Computed values

Calculations on Be (P63/mmc) with CHGNet 0.3.0 (machine-learned potential) yield a volume per atom of 8.1 Å^3/atom. Experimentally, it has a volume of 8.11 Å³/atom (diffraction).